Benchmark for AgPb2Br5 (C2/c)

### Volume
| source | value | notes |
|---|---|---|
| r²SCAN | 29.79 Å³/atom | calculated |
| PBEsol | 28.32 Å³/atom | calculated |
| PBE | 30.86 Å³/atom | calculated |
| r2SCAN+rVV10 | 28.89 Å³/atom | calculated |
| HSE06+D3 | 28.27 Å³/atom | calculated |
| PET-OMat-S (machine-learned potential) | 30.82 Å³/atom | calculated |
| experiment | 29.22 Å³/atom | diffraction |